Computed values

| compound | space group | case | functional | average volume per atom [Å³/atom] | expt. |
|---|---|---|---|---|---|
| TaVNi2Al2 | P-4m2 | - | vdW-DF3-opt2 | 15.0 | - |
| Ti2VAlC2 | P63mc | - | r2SCAN+SOC | 12.0 | - |
| Ba2 O5 Rb1 Ta1 | Immm, orthorhombic | - | MACE-MPA-0 (machine-learned potential) | 18.7 | - |
| In1 O4 Ta1 | F-43m, cubic | - | DFT (r2SCAN) | 29.4 | In1 O4 Ta1 (P2/c): volume 11.98 Å³/atom (diffraction) |
| Ag1 Cu1 In1 Sc1 | F-43m, cubic | +1% isotropic strain within the (001) plane | PET-OMat-S (machine-learned potential) | 18.2 | - |
| zinc-blende CdSe | - | - | DFT (r2SCAN) | 28.9 | CdSe (P63mc): volume 28.05 Å³/atom (diffraction) |
| S2 Si1 Sn1 Te2 | P2_1, monoclinic | - | DFT-LDA | 29.3 | - |
| K1 Mg4 Sb3 | P4/mmm, tetragonal | - | DFT-LDA | 28.4 | - |
| C54 TiSi2 | - | -1.2% axial strain in the [100] direction | DFT (r2SCAN) | 13.8 | unstrained TiSi2 (Fddd): volume 14.14 Å³/atom (diffraction) |
| Pb3 S3 Te2 Zn2 | R3m, rhombohedral | - | DFT (r2SCAN) | 25.1 | - |
| Ag1 Mo3 | P2/m, monoclinic | - | AM05 | 15.6 | - |
| Al2 Ga1 P3 | Immm, orthorhombic | - | DFT-LDA | 15.9 | - |
| alpha-KrF2 | I4/mmm | at 6 GPa | rVV10 | 15.0 | - |
| SrZnAsH | P3m1 | - | LDA+U | 17.0 | - |
| Co1 Mn4 Ni3 | Im-3m, cubic | - | PET-OMat-S (machine-learned potential) | 12.2 | - |
| Mg4 Se2 Sn1 Te3 | R3m, rhombohedral | - | BEEF-vdW | 26.1 | - |
| As2 O1 Se2 | P2_1, monoclinic | - | r2SCAN+D3(BJ) | 22.0 | - |
| As1 Bi1 Sb2 Sn2 Zn2 | C2, monoclinic | - | HISS | 30.1 | - |
| Nb3SnS7Se | P3m1 | - | DFT-LDA | 19.3 | - |
| PbCdSn2Se4 | P2/m | - | DFT (r2SCAN) | 26.8 | - |
| Cs2 Pd2 Pt1 Se4 | Fmmm, orthorhombic | - | DFT (r2SCAN) | 29.7 | - |
| Sc2AlGa | Amm2 | - | DFT (PBEsol) | 19.3 | - |
| Cd4 S1 Se1 Te2 | P3m1, trigonal | - | DFT (r2SCAN) | 31.0 | - |
| Cu1 Hf2 P3 | P-4m2, tetragonal | - | PET-OMat-S (machine-learned potential) | 16.6 | - |